KAuSe2 [P4/mbm], under biaxial strain of -1% in the (100) plane; HISS (remark: without LO-TO splitting); highest optical phonon frequency at Γ 247 1/cm; vs lab value: unstrained KAuSe2 (P4/mbm): highest zone-centre phonon = 231 cm⁻¹ (far-infrared absorption)
Ta3Tl [P4/mmm], P = 1.5 GPa; vdW-DF3-opt1 (remark: without LO-TO splitting); highest optical phonon frequency at Γ 183 1/cm
PdAuPtSn2 [P3m1]; PET-OMat-S (machine-learned potential) (remark: without LO-TO splitting); highest optical phonon frequency at Γ 180 1/cm
Ca2HgNSb [P4/mmm]; PBEsol (remark: without LO-TO splitting); highest optical phonon frequency at Γ 418 1/cm
Zn2As2O7 [C2/m], P = 15 GPa; PBEsol (remark: without LO-TO splitting); highest optical phonon frequency at Γ 1023 1/cm
YGaF6 [Fm-3m], +2% biaxial strain in the (001) plane; PBEsol (remark: without LO-TO splitting); highest optical phonon frequency at Γ 607 1/cm
La2NbAsO8 [I-4m2]; PBEsol (remark: without LO-TO splitting); highest optical phonon frequency at Γ 872 1/cm
YPt5Al2 [I4/mmm]; HSE06 (remark: without LO-TO splitting); highest optical phonon frequency at Γ 354 1/cm